DFT results

1. ordered In0.5Ga0.25Al0.25Sb [No. 160]: PBEsol wavenumber of the lowest-lying optical phonon at the Brillouin zone centre (negative if imaginary) 28.75 cm⁻¹
2. W2Co [Cmmm]: r²SCAN wavenumber of the lowest-lying optical phonon at the Brillouin zone centre (negative if imaginary) 95.18 cm⁻¹
3. CGe3Si6 [No. 44]: HSE06 calculated minimum vertical band gap 0.481 eV, hole effective mass (harmonic mean over directions) 0.213 mₑ
4. ordered SrRu2Si1.5Ge0.5 [No. 38], at 7.5 GPa: r²SCAN electronic DOS in a window of about ±0.2 eV centered on the Fermi energy 0.339 states/eV per atom
5. Al4SbN3 [No. 4]: PBEsol atomic volume 14.3 Å3/atom
6. ZnPbSe2 [No. 186]: OFR2 CBM effective mass 1.14 mₑ
7. Be2KBO3F2 [No. 155], -2.25% biaxial strain in the (10-10) plane, other dimensions held: r2SCAN+D3(BJ) calculated minimum vertical band gap 7.114 eV [expt.: unstrained Be2KBO3F2 (R32): optical gap 9.7 eV (7 K, lowest)]
8. MgZn2In2O6 [R3m], on the lattice of CdZn2In2O6: HSE06 calculated energy band gap 2.21 eV
9. Ag3Si [No. 194]: PBEsol enthalpy of formation 0.12 eV per atom
10. VRu [Cmmm]: SevenNet-l3i5 (machine-learned potential) (remark: doubtful) atomic volume 13.7 Å3/atom [expt.: VRu (Pm-3m): volume 13.50 Å³/atom (diffraction)]
11. Nb4CuSn [I422], on the lattice of Nb4CuGa: PBEsol wavenumber of the lowest-lying optical phonon at the Brillouin zone centre (negative if imaginary) 99.42 cm⁻¹
12. CaGa3Ge [Cm]: PBEsol lattice parameter a 6.319 angstrom, lattice parameter b 5.750 angstrom, c 5.894 angstrom, theoretical density 5.263 g/cm3, nearest-neighbor distance averaged over all atoms 2.648 angstrom, interaxial angle β in the conventional cell 108.4 °
13. Si7C [No. 115], at 5 GPa: SevenNet-l3i5 (machine-learned potential) atomic volume 16.9 Å3/atom
14. Fr2KInH2F4 [I4/mmm]: HSE06 wavenumber of the lowest-lying optical phonon at the Brillouin zone centre (negative if imaginary) 42.57 cm⁻¹
15. Y3SbSe2 [Immm]: MACE-MPA-0 (machine-learned potential) atomic volume 26.0 Å3/atom
16. Li2CdSiSe3Te [Cm]: LDA (remark: doubtful: it includes the strain energy of another functional's geometry) enthalpy of formation -0.70 eV per atom
17. Pb2Cd2S3Te [R3m]: LDA calculated energy band gap 0.62 eV
18. Nb5Sc [No. 65]: r²SCAN calculated energy band gap 0.00 eV
19. chalcopyrite AlAgS2: r2SCANh calculated minimum vertical band gap 3.188 eV [expt.: band gap 3.13 eV (single crystal, room-temperature gap)]
20. ScPbIO6 [P312]: MS1 enthalpy of formation -1.56 eV per atom
21. ordered Ga0.2Al0.8As0.6P0.4 [No. 160]: optPBE-vdW CBM effective mass 0.16 mₑ
22. Heusler SnFe2Ti [No. 225]: LDA atomic volume 12.9 Å3/atom [expt.: volume 14.01 Å³/atom (diffraction)]
23. Co2ZrSb2 [No. 139]: r²SCAN magnetization M 0.29 μ_B/atom
24. Bi6Ga5In [No. 156], at 4 GPa: r²SCAN atomic volume 30.6 Å3/atom